First-principles data

SCAN run on scandium tungsten oxide (Sc₆WO₁₂) (space group R-3) finished: computed largest spacing between adjacent energy levels near the Fermi level = 3.459 eV, computed HOMO-LUMO energy gap ΔEHL = 3.459 eV
PET-OMat-S (machine-learned potential) run on rutile vanadium dioxide (space group P4₂/mnm) finished: V/N = 10.3 Å³ per atom [expt.: volume 9.77 Å³/atom (diffraction)]
HSE06 hybrid DFT run on ScPt₉Sn₂ intermetallic (space group P4/mmm), Ge dopant on a Sn site, 1 out of 4 finished: near-Fermi-level density of states (DOS, window half-width ≈ 0.4 eV) = 0.362 states/eV per atom
DFT (PBEsol) run on TaNbCrFe intermetallic (space group P4mm) finished: longitudinal acoustic velocity (polycrystalline average) = 5.465 km s⁻¹, transverse wave speed cT in a polycrystalline solid = 2.622 km s⁻¹, elastic Debye temperature θD = 364.0 K
SevenNet-0 (machine-learned potential) run on BaSrPt intermetallic (space group P3m1) finished: min. optical phonon freq. at Γ (imag. as negative) = 65.64 cm-1
DFT (PBEsol) run on Y2MnAsO8 (space group I-4m2), (100) surface, 7.1 Å film finished: ionization potential = 5.80 eV
PET-OMAD-S (machine-learned potential) run on CaGa₂Sn intermetallic (space group Pnma) finished: min. optical phonon freq. at Γ (imag. as negative) = 33.83 cm-1
DFT (PBEsol) run on Sc₆InGa intermetallic (space group P4/mmm), Ta dopant on a Sc site (next to 4 In and 8 Sc), 1 out of 24 finished: substitution energy = 0.94 eV